Within EAM (force field), AuNi2 [I4/mmm] is found to have a volume of 13.0 Å³ per atom.
Within DFT (PBEsol), SrSc2SnO6 [R32] is found to have a volume of 12.7 Å³ per atom.
Within DFT (PBE), ordered PbZr₀.₅Ti₀.₅O₃ [I4mm] (+1% uniaxial strain along [100]) is found to have a volume of 14.0 Å³ per atom.
nitratine (NaNO₃) was studied in PET-MAD-S 1.6 (machine-learned potential), where its volume equals 12.2 Å³ per atom. Experiment gives it a volume of 12.69 Å³/atom (diffraction).
rock-salt CsCl [Fm-3m] (+2% biaxial strain in the (001) plane) was studied in DFT (PBEsol), where its volume equals 42.5 Å³ per atom. When unstrained CsCl (Fm-3m) is measured, the volume is 43.24 Å³/atom (diffraction).
AgLaNCl [R3m] was studied in WC, where its volume equals 19.8 Å³ per atom.
TaSiC₂ [P3m1] (P3m1 order with 38% unlike pairs) was studied in DFT (PBE), where its volume equals 12.4 Å³ per atom.
AlTaO4 [P-4m2] was studied in rSCAN, where its volume equals 9.8 Å³ per atom. Measurements on AlTaO4 (C2/m) find a volume of 11.73 Å³/atom (diffraction).
Within SCAN, S [Pm-3m] is found to have a volume of 17.0 Å³ per atom. Experiment gives S (Fddd) a volume of 25.52 Å³/atom (diffraction).
Within GFN1-xTB (tight binding), wurtzite InP is found to have a volume of 26.7 Å³ per atom. As measured, InP (F-43m) has a volume of 25.03 Å³/atom (diffraction).
ZrTaNb2N4 [R-3m] (at 8 GPa) was studied in DFT (PBEsol), where its volume equals 10.5 Å³ per atom.
ordered Hg₀.₅Zn₀.₅Te [P2] was studied in DFT (PBEsol), where its volume equals 27.6 Å³ per atom.